Simulation summary

| crystal | symmetry | case | lab value | method | computed energy band gap [eV] |
|---|---|---|---|---|---|
| orthorhombic Sn5SSe2Te2 | Imm2 | (100) in-plane biaxial strain of +2% | - | DFT-PBE | 0.00 |
| cubic TiSrO3 | Pm-3m | - | band gap 3.25 eV (perovskite, ellipsometry) | HSEsol | 3.26 |
| Sb4Ga2Se6Te3 | - | sheet | - | DFT-PBE | 0.33 |
| tetragonal SnTiCa2O6 | P4/mmm | - | - | LAK | 2.54 |
| tetragonal perovskite TiPbO3 | - | - | - | DFT-HSE06 | 3.19 |
| tetragonal NbRuSr2O6 | I4/m | (001) in-plane biaxial strain of -0.75% | - | DFT-PBE | 0.00 |
| In4Te2SeS | P3m1 | - | - | PBEsol0 | 1.27 |
| monoclinic SnMgO2 | P21/m | +3.6% [001]/[010] shear strain | - | HSE06@PBE | 2.56 |
| HfC | P63mc | - | - | HSE06@PBE | 1.29 |
| AlIn3O6 | R3 | R3 order with 50% unlike pairs | - | revTPSS | 1.81 |
| tetragonal Ni2Cu3 | P4/mmm | - | - | revTPSS | 0.00 |
| trigonal MoWSe3Te | P3m1 | - | - | DFT (LDA) | 0.60 |
| PbGeP2 | P3m1 | -2.4% biaxial strain in the (0001) plane | - | DFT-PBE | 0.00 |
| Janus PtSSe | - | - | - | DFT (LDA) | 0.00 |
| cubic Pd2AgGe | Fm-3m | with the lattice vectors of LiPd2Ge | - | DFT-PBE | 0.00 |
| hexagonal TiWC2 | P-6m2 | - | - | DFT-PBEsol | 0.00 |
| tetragonal ordered Sn0.5Ge0.25Si0.25 | P-4m2 | - | - | DFT-HSE06 | 0.58 |
| 27R-SiC | R3m | uniaxial strain ∥ [1-100]: +3.6%, transverse dimensions constant | unstrained SiC (4H, P63mc): band gap 3.26 eV (indirect) | GFN1-xTB (tight binding) | 2.24 |
| NaSi2N3 | Cmc21 | - | - | GW (G0W0 from PBE) | 6.06 |
| RbAu3S2 | C2/m | -1.5% uniaxial strain along [010] | - | DFT-r2SCAN | 1.69 |
| tetragonal Sn2BiLiO6 | P4/mmm | - | - | HSE06@PBE | 3.21 |
| tetragonal PbHfO4 | P-4m2 | with the lattice vectors of HfZrO4 | - | GW (G0W0 from PBE) | 0.97 |
| SnCdO2 | P4mm | on the lattice of SnZnO2 | - | HSE06@PBE | 1.00 |
| rhombohedral AlGaO3 | R3c | - | AlGaO3 (alloy, R-3c): band gap 6.45 eV (film, XPS energy-loss onset) | WC | 3.81 |